DFT results

Compound	Space group	System	Method	Remark	Result	expt.
indium aluminum antimonide In₂AlSb₃	Pmmn, orthorhombic	(100) face, 10.0 Å film	HSE06 hybrid DFT	-	vacuum work function 4.2 eV	-
Rb₂PdSSe	Cmc2₁, orthorhombic	-	DFT (PBEsol)	without LO-TO splitting	maximum zone-center phonon frequency (no LO-TO splitting) 317 cm-1	-
intermetallic ScHf₃Zn₈	P3m1, trigonal	-	SOGGA	-	density of states within about 0.4 eV of the Fermi energy 0.875 states/eV per atom	-
intermetallic Ba₄Mg₅Y(110) surface	P4/mmm, tetragonal	5.8 Å film	optB88-vdW	-	density of states within about 0.2 eV of the Fermi energy 1.046 states/eV per atom	-
intermetallic Mg₆InGa₅	C2/m, monoclinic	-	DFT-LDA	-	density of states within about 0.4 eV of the Fermi energy 0.347 states/eV per atom	-
tin tungsten molybdenum sulfide Sn₂WMoS₈	P6̄m2, hexagonal	-	HSE06 hybrid DFT	doubtful: it includes the strain energy of another functional's geometry	enthalpy of formation -0.4 eV per atom	-
scandium tin telluride Sc₅SnTe₅	C2/m, monoclinic	-	DFT (PBEsol)	-	enthalpy of formation -1.1 eV per atom	-
LaNi2SbN	Cmcm	(100) surface, 3.8 Å film	r2SCAN+rVV10	-	vacuum work function 3.1 eV	-
calcium tin sulfide CaSnS₂	P4/nmm, tetragonal	(001) face, 11.4 Å film	MACE-MPA-0 (machine-learned potential)	-	surface energy γ 0.1 J/m^2	-
strontium zinc oxide Sr₂Zn₃O₅	Immm, orthorhombic	-	r2SCAN+D3(BJ)	-	enthalpy of formation -2.1 eV per atom	-
intermetallic Ba₄IrCuZn₂	P6̄m2, hexagonal	-	HSE06 hybrid DFT	-	theoretical electronic band gap 0.0 eV	-
HfSnSe₂Te₂	P3m1, trigonal	-	r2SCAN+D3(BJ)	-	density of states within about 0.4 eV of the Fermi energy 0.166 states/eV per atom	-
intermetallic W₂Pt₆CuAg₃	I4mm, tetragonal	-	DFT-LDA	doubtful: it includes the strain energy of another functional's geometry	WPt₃Cu₂–WPt₃Ag₂ mixing energy (P4/mmm endmembers as reference) 16.13 meV atom⁻¹	-
intermetallic PtAg	-	(110)-cut slab, about 8 Å thick ({100} on the underlying cubic axes), with Cd for the outermost Ag	HSE06 hybrid DFT	doubtful	density of states within about 0.2 eV of the Fermi energy 0.388 states/eV per atom	-
Cu₂Cr₃AsS₈	R3̄m, rhombohedral	-	HSE06 hybrid DFT	-	largest local spin magnetic moment μ_spin 2.913 μB	-
Ni2AgAl3	P3m1	(11-20) surface, 8.3 Å film	GAM	-	vacuum work function 4.1 eV	-
tantalum tungsten selenide Ta₃WSe₈	Cm, monoclinic	neutral selenium vacancy (V_Se) (site 8 of 8), 36-atom cell, from the pure elements	SevenNet-0 (machine-learned potential)	doubtful: it includes the strain energy of another functional's geometry	defect formation energy 2.2 eV	-
intermetallic Nb₂V₃Rh	P6₃/mmc, hexagonal	-	r2SCAN+SOC	-	density of states within about 0.4 eV of the Fermi energy 0.988 states/eV per atom	-
EuFCl	P4/nmm	(100) surface, 6.0 Å film	DFT (PBEsol)	-	CBM depth below vacuum 1.8 eV	-
intermetallic Ni₃Sn	I4/mmm, tetragonal	tin-site bismuth (Bi_Sn), 1 in 8	DFT-LDA	doubtful: it includes the strain energy of another functional's geometry	ΔE_sub 1.3 eV	-
BaNb2O6	C2/m	-	r2SCAN meta-GGA	-	cell volume per atom 16 Å^3/atom	BaNb2O6 (P21/c): volume 13.86 Å³/atom (diffraction)
intermetallic MnPd₄Cu₄	-	(110)-cut slab, about 11 Å thick (on the ordered crystal's own axes), with Au for the outermost Cu	vdW-DF2	-	theoretical electronic band gap 0.0 eV	-
Y₆AsSe₅	C2/m, monoclinic	-	r2SCAN meta-GGA	-	length of lattice vector a 7.071 Å; lattice parameter b 12.24 Å; c 7.077 Å	-
Hg₄Se₃S	Cm, monoclinic	-	MACE-MPA-0 (machine-learned potential)	-	cell volume per atom 30 Å^3/atom	-
MgRu2Ge2	P4/mbm	neutral Ru-on-Mg antisite, 30-atom cell, from the pure elements	SevenNet-0 (machine-learned potential)	-	defect formation energy -0.1 eV	-
MgPt3O8	R-3m	-	HSE06+D3(BJ)	-	theoretical largest gap near E_F 2.353 eV; theoretical energy of the lowest unoccupied state relative to the highest occupied state 0.048 eV	-
intermetallic Co₂Ni₃	R3̄m, rhombohedral	-	r2SCAN meta-GGA	-	total magnetic moment per atom 1.2 μ_B/atom	-
intermetallic MgSc₃Pt₂	Pmc2₁, orthorhombic	scandium-site zirconium (Zr_Sc) (site 1 of 3), 1 in 12	r2SCAN-L	doubtful: it includes the strain energy of another functional's geometry	ΔE_sub 0.4 eV	-
hafnium zirconium niobium nitride Hf₂ZrNbN₄	R3̄m, rhombohedral	-	r2SCAN meta-GGA	-	cell volume per atom 12 Å^3/atom	-
kotulskite (PdTe)	P63/mmc	(11-20) surface, 10.4 Å film	HSE06 hybrid DFT	-	vacuum work function 4.7 eV	-
intermetallic Nb₃Mo₁₃	Amm2, orthorhombic	molybdenum-site rhenium (Re_Mo) (site 6 of 7), 1 in 26	optB86b-vdW	-	density of states within about 0.4 eV of the Fermi energy 0.582 states/eV per atom	-
intermetallic NbCoAl(100) surface	Pnma, orthorhombic	9.0 Å film	HSE06 hybrid DFT	-	vacuum work function 4.0 eV	-